formula & space group & case & theory & remark & result & expt. \\
\hline
PbNa$_2$GeS$_4$ & No. 121 & - & r²SCAN+rVV10+SOC & - & theoretical VBM–CBM gap 1.94 eV & - \\
Mg$_2$SrPAs & No. 8 & - & HSE06 hybrid DFT & - & theoretical VBM–CBM gap 1.98 eV & - \\
γ-MoC & No. 187 & +3% (10-10) biaxial strain, out-of-plane dimension fixed & HSE06 hybrid DFT & - & theoretical VBM–CBM gap 0.00 eV & unstrained MoC (NaCl type, Fm-3m): band gap 0 eV (a metal, no gap) \\
SnIn & No. 123 & -1% uniaxial deformation along [100] & SevenNet-0 (machine-learned potential) & - & minimum optical phonon frequency ω$_{min}$ at the Γ point (imaginary modes negative) 18.45 cm⁻¹ & - \\
4H-SnS$_2$ & - & - & PET-MAD-S 1.6+D3(BJ) (machine-learned potential) & - & formation energy -0.60 eV per atom & SnS2 (P-3m1): formation enthalpy -153.5 kJ/mol, or -0.5303 eV/atom (298 K) \\
hexagonal VSi$_2$ & - & - & rVV10 & - & formation energy -0.34 eV per atom & formation enthalpy -112.4 kJ/mol (powder, high-temperature calorimetry) \\
Al$_3$LaMg$_4$ & No. 123 & - & r2SCAN meta-GGA & - & density ρ 2.729 g/cm^3; average nearest-neighbor distance 2.817 Å; unit-cell edge length a 4.599 Å; lattice parameter c 9.122 Å; first-shell ⟨d⟩ at the Al site 2.751 Å & - \\
Si$_2$Ge$_3$C & No. 44 & P = 20 GPa & DFT-LDA & - & volume 14.9 Å^3/atom & - \\
Al2Se5 & I4/m & -1% biaxial strain in the (001) plane & DFT (PBEsol) & - & energy difference ΔE with respect to the unstrained lattice 0.912 meV atom⁻¹; ⟨σ$_∥$⟩ (tension positive) -0.557 GPa & - \\
K2AuBr2Cl2 & Cmmm & -1.5% biaxial strain in the (001) plane, other dimensions held & DFT (PBEsol) & without LO-TO splitting & highest Γ-point phonon frequency 272 cm⁻¹ & - \\
Pd$_2$YSi$_2$ & No. 139 & - & PET-OMAD-S (machine-learned potential) & without LO-TO splitting & highest Γ-point phonon frequency 442 cm⁻¹ & - \\
Zn$_6$Pd$_3$Nb$_2$Zr & No. 44 & - & PET-MAD-S 1.6 (machine-learned potential) & - & K$_0$ 140 GPa & - \\